Sc$_2$AlN$_3$ [C2/m], C2/m ordering, 39% unlike pairs; SCAN (remark: doubtful: it includes the strain energy of another functional's geometry); energy measured from that of the C2/m ordering with an unlike-pair fraction of 44%: 3.932 meV/atom
Mg2GeSiN4 [Pc], +3.6% uniaxial strain along [100], other dimensions held; DFT-PBE; electron band mass: 0.28 m₀
TiSSe [P3m1]; DFT-r2SCAN; density of states N(E) averaged over approximately E$_F$ ± 0.2 eV: 0.204 states/eV per atom
Ga2Al3NAs4 [I-4m2]; DFT (LDA); electron band mass: 0.05 m₀
ordered ZnSe$_{0.75}$S$_{0.25}$ [P$\bar{4}$3m]; rev-vdW-DF2 (remark: without LO-TO splitting); ω$_{max}$(Γ): 277 cm^-1
Ta2F [C2/m]; DFT-r2SCAN; formation energy per atom: -0.9 eV atom⁻¹
BiTaO$_4$ [C2/c]; DFT-PBEsol; atomic volume: 13 A^3/atom [expt.: BiTaO4 (Pnna): volume 13.72 Å³/atom (diffraction)]
ordered Zr$_{0.5}$Ti$_{0.5}$N [P4/mmm], at 1.5 gigapascals; DFT-PBE; lowest zone-center optical phonon frequency (negative if imaginary): 217.9 cm^-1
Pb$_3$Zr$_2$SnO$_9$ [Cm]; SCAN (remark: doubtful: it includes the strain energy of another functional's geometry); formation energy per atom: -2.4 eV atom⁻¹
tetragonal GeO$_2$, uniaxial [100] strain of -0.8%; DFT-PBEsol; electron band mass: 0.21 m₀
Nb2TiVO8 [Cm], +1.5% uniaxial strain along [010]; MACE-MPA-0 (machine-learned potential); E(ε) − E(0): 1.442 meV/atom; uniaxial tensile stress (negative in compression): 2.285 GPa
HfBrCl [P4/nmm]; DFT-PBEsol; computed band gap: 0.0 eV